DFT results

With DFT-HSE06, we obtain for ordered In0.75Ga0.25As0.75Sb0.25 [Pm, monoclinic] a volume per atom of 28.7 Å^3/atom.
Calculations on 9R-barium ruthenate (-1.2% uniaxial strain along [11-20]) with PET-OMat-S (machine-learned potential) yield a volume per atom of 14.1 Å^3/atom. When unstrained BaRuO3 (R-3m) is measured, the volume is 13.78 Å³/atom (diffraction).
With r²SCANh, we obtain for magnesium boron nitride (Mg3BN3) [P4/mmm, tetragonal] (at 8 GPa) a volume per atom of 10.0 Å^3/atom. As measured, Mg3BN3 (P63/mmc) at ambient pressure has a volume of 12.46 Å³/atom (diffraction).
Calculations on Ag1 Cu1 In1 [I4mm, tetragonal] with WC yield a volume per atom of 16.7 Å^3/atom.
Calculations on Ba1 Cl1 S1 Tl1 [R3m, rhombohedral] with r²SCAN+rVV10 yield a volume per atom of 33.3 Å^3/atom.
With r²SCAN+D4, we obtain for H5 K1 Mg1 Na2 [Immm, orthorhombic] a volume per atom of 13.7 Å^3/atom.
With SG4, we obtain for Ge1 Ni2 Pd1 Pt1 Si1 [P4mm, tetragonal] a volume per atom of 12.9 Å^3/atom.
With rigid-ion Morse (force field), we obtain for nickel orthosilicate spinel (-1.6% biaxial strain in the (110) plane) a volume per atom of 9.3 Å^3/atom. In experiments on unstrained Ni2SiO4 (Fd-3m), the volume is 9.30 Å³/atom (296 K, diffraction).
Calculations on CsCdCl3 [P63/mmc] with r²SCAN+SOC yield a volume per atom of 30.7 Å^3/atom. Experimentally, CsCdCl3 (Pm-3m) has a volume of 28.12 Å³/atom (diffraction).
Calculations on Ca1 In1 Mg1 Zn2 [I-4m2, tetragonal] with SG4 yield a volume per atom of 21.7 Å^3/atom.
With DFT-r2SCAN, we obtain for ordered Cd0.75Hg0.25S0.5Te0.5 [P3m1, trigonal] (+1% uniaxial strain along [0001]) a volume per atom of 30.3 Å^3/atom.
With DFT-r2SCAN, we obtain for ordered In0.25Ga0.75Sb [Pm, monoclinic] a volume per atom of 30.4 Å^3/atom.
Calculations on Ge3Si2C [I-4m2] (+1% biaxial strain in the (001) plane) with DFT-PBEsol yield a volume per atom of 18.1 Å^3/atom.
With vdW-DF3-opt1, we obtain for Au1 Ba2 Sb1 [Fm-3m, cubic] a volume per atom of 33.7 Å^3/atom.
With DFT (LDA), we obtain for Pb3 Se4 Sn1 [C2/m, monoclinic] a volume per atom of 26.7 Å^3/atom.
Calculations on Cu1 Hf1 Sc1 [P4/mmm, tetragonal] with DFT-r2SCAN yield a volume per atom of 18.9 Å^3/atom.
With DFT-HSE06, we obtain for Ge1 Li4 Pd4 [I4/mmm, tetragonal] a volume per atom of 13.8 Å^3/atom.
Calculations on Ni4 Si1 Y1 [Cmmm, orthorhombic] with DFT-HSE06 yield a volume per atom of 13.3 Å^3/atom.
With DFT-HSE06, we obtain for Cu2 Mg1 Sc1 [Immm, orthorhombic] a volume per atom of 16.5 Å^3/atom.
With MACE-MPA-0+D3(BJ) (machine-learned potential), we obtain for strontium aluminum niobate (Sr2AlNbO6) [I4/m, tetragonal] (-1.2% uniaxial strain along [110]) a volume per atom of 11.9 Å^3/atom.
Calculations on Al6 As1 P2 Sb3 [P3m1, trigonal] with DFT-r2SCAN yield a volume per atom of 25.2 Å^3/atom.
With DFT-r2SCAN, we obtain for ordered Ba0.25Sr0.75SnO3 [P4/mmm, tetragonal] a volume per atom of 13.6 Å^3/atom.
With DFT-HSE06, we obtain for Al1 Ru1 Ta1 [Imma, orthorhombic] a volume per atom of 15.1 Å^3/atom.
Calculations on Ag2 Ge1 Hg1 Se2 Te2 [Fmm2, orthorhombic] (+1.5% uniaxial strain along [100]) with DFT (LDA) yield a volume per atom of 28.0 Å^3/atom.